{"formula": "SmSeO3Cl", "sg": "No. 62", "xc": "r²SCAN", "largest spin moment on one atom [μB]": 4.845}
{"formula": "ordered Ga0.25Al0.75P", "sg": "No. 25", "case": "neutral Ga vacancy defect, under -0.75% of biaxial strain in the (100) plane ({110} on the underlying cubic axes), 32-atom cell", "xc": "HSE06", "remark": "doubtful: the moment doesn't fit the electron count, so bands are partly filled on this k-mesh", "theoretical widest gap near the Fermi level [eV]": 1.186, "theoretical gap between filled and empty levels [eV]": 0.000, "net spin moment of the cell [μB]": 1.498, "largest spin moment on one atom [μB]": 0.258}
{"formula": "Ba3SiCl2", "sg": "Immm", "case": "Te substituting for Cl, 1 in 10", "xc": "PET-MAD-S 1.6 (machine-learned potential)", "substitution energy [eV]": 0.73}
{"formula": "Y3Mn2Ge7", "sg": "No. 10", "case": "neutral Y on the Mn site, 24-atom cell, from the pure elements", "xc": "HSE06", "remark": "doubtful: it includes the strain energy of another functional's geometry", "formation energy [eV]": -2.68}
{"formula": "Ag3Al5", "sg": "No. 8", "case": "(010) surface plane, 7.3 Å film", "xc": "PET-OMat-S (machine-learned potential)", "surface energy [J/m²]": 0.86}
{"formula": "LaRuNAs", "sg": "P4/nmm", "case": "(100) surface, 4.0 Å film", "xc": "r²SCAN", "mean distance to the nearest neighbour [Å]": 2.162, "distance between the film's outermost nuclei [Å]": 2.612, "shortest distance between two atoms [Å]": 1.908}
{"formula": "Ti3AsSe3", "sg": "P63/m", "case": "(0001) surface, 8.8 Å film", "xc": "HSEsol", "density of states within about 0.2 eV of the Fermi level [states/eV per atom]": 0.682}
{"formula": "ZnMoO4", "sg": "P2/c", "case": "Sn substituting for Mo, 1 in 4", "xc": "TM", "remark": "doubtful: it includes the strain energy of another functional's geometry", "substitution energy [eV]": 5.09}
{"formula": "Tl5F3Br2", "sg": "C2/m", "case": "(010) surface, 4.3 Å film", "xc": "HSE03+SOC", "electron affinity [eV]": 1.90}
{"formula": "CuBr2 (cupric bromide)", "sg": "No. 12", "case": "two-dimensional (2D) nanosheet, 2 layers", "xc": "r²SCAN+rVV10", "work function [eV]": 6.22}
{"formula": "CaMg11Pd", "sg": "No. 12", "case": "Cd dopant on a Mg site (next to 10 Mg), 9.09% Cd", "xc": "LAK", "density of states within about 0.4 eV of the Fermi level [states/eV per atom]": 0.419}
{"formula": "La2Cu2O5", "sg": "Pbam", "case": "Mo substituting for La, 1 in 8", "xc": "PET-MAD-S 1.6 (machine-learned potential)", "substitution energy [eV]": 4.77}
{"formula": "high-pressure clinoenstatite (MgSiO3)", "sg": "C2/c", "case": "Ag substituting for Si, 1 in 8", "xc": "PBEsol", "substitution energy [eV]": 11.21}
{"formula": "ScTi2InC", "sg": "No. 123", "case": "neutral In vacancy defect, 30-atom cell, from the pure elements", "xc": "r²SCAN", "formation energy [eV]": 4.14}
{"formula": "MgS", "sg": "P42/mnm", "xc": "PBEsol", "formation energy [eV per atom]": -1.40, "experimental value": "MgS (Fm-3m): formation enthalpy -1.793 eV/atom (298.15 K)"}
{"formula": "Zr4Zn6Al3Sn3", "sg": "No. 69", "xc": "SCAN", "remark": "doubtful: it includes the strain energy of another functional's geometry", "formation energy [eV per atom]": -0.43}
{"formula": "Hf2TiO6", "sg": "P42/mnm", "xc": "MACE-MPA-0 (machine-learned potential)", "remark": "without LO-TO splitting", "highest zone-center phonon [cm⁻¹]": 757}
{"formula": "Cd3ZnS2Te2", "sg": "No. 25", "case": "I dopant on a Te site (next to 2 Cd and 2 Zn), 1 in 8", "xc": "HSE06", "substitution energy [eV]": 1.15}
{"formula": "NbIr", "sg": "No. 51", "case": "Hf dopant on a Nb site (site 1 of 2), 1 in 12", "xc": "MACE-MPA-0 (machine-learned potential)", "substitution energy [eV]": -0.64}
{"formula": "YSc4InN6", "sg": "No. 6", "case": "neutral N vacancy defect (next to 1 In and 5 Sc), 24-atom cell", "xc": "HSE06", "theoretical widest gap near the Fermi level [eV]": 1.075, "theoretical gap between filled and empty levels [eV]": 0.000}
{"formula": "Sr2CaGa2Ge2", "sg": "No. 71", "case": "(010) surface plane, 11.6 Å film", "xc": "PET-OMat-S (machine-learned potential)", "surface energy [J/m²]": 0.66}
{"formula": "SrY2Ni4Ga2", "sg": "No. 12", "xc": "r²SCAN", "volume [Å³ per atom]": 18.5}
{"formula": "MgV2O4", "sg": "No. 141", "case": "Pt dopant on a vanadium site, 1 in 8", "xc": "vdW-DF-cx", "remark": "doubtful: it includes the strain energy of another functional's geometry", "substitution energy [eV]": 6.16}
{"formula": "Li2BrI", "sg": "Cm", "case": "Se substituting for Br (site 1 of 2), 1 in 12", "xc": "r²SCAN+rVV10", "net spin moment of the cell [μB]": 1, "largest spin moment on one atom [μB]": 0.559}
{"formula": "hexagonal beta-CuCNS", "case": "Be dopant on a Cu site, 1 in 8", "xc": "optPBE-vdW", "remark": "doubtful: the moment doesn't fit the electron count, so bands are partly filled on this k-mesh", "theoretical widest gap near the Fermi level [eV]": 1.740, "theoretical gap between filled and empty levels [eV]": 0.000, "experimental value": "undoped CuCNS (P63mc): band gap 3.6 eV"}
{"formula": "Ta2WSi2", "sg": "No. 127", "case": "neutral Ta vacancy defect, 30-atom cell, from the pure elements", "xc": "r²SCAN", "formation energy [eV]": 1.81}
{"formula": "Na6P2SbSe7", "sg": "No. 8", "case": "middle pair", "xc": "PBEsol", "net spin moment of the cell [μB]": 2, "largest spin moment on one atom [μB]": 0.259, "interaction energy of the pair (negative for attraction) [eV]": -0.095}
{"formula": "geikielite (magnesium metatitanate)", "sg": "No. 148", "xc": "HSE06", "volume [Å³ per atom]": 10.2, "experimental value": "volume 10.25 Å³/atom (diffraction)"}
{"formula": "Ba2ZrPdO6", "sg": "No. 225", "case": "neutral Zr vacancy defect, 40-atom cell", "xc": "N12", "theoretical widest gap near the Fermi level [eV]": 0.415, "theoretical gap between filled and empty levels [eV]": 0.000}
{"formula": "Au2AgZn", "sg": "No. 123", "case": "(110) surface plane, 10.4 Å film", "xc": "r²SCAN+SOC", "work function [eV]": 4.58}
{"formula": "Y2BiO2", "sg": "No. 139", "case": "S dopant on an O site, 1 in 10", "xc": "LDA", "remark": "doubtful: it includes the strain energy of another functional's geometry", "substitution energy [eV]": 5.22}
{"formula": "Ni2AuSn4", "sg": "No. 166", "case": "neutral Ni self-interstitial, 28-atom cell, from the pure elements", "xc": "SCAN", "remark": "doubtful: it includes the strain energy of another functional's geometry", "formation energy [eV]": 0.23}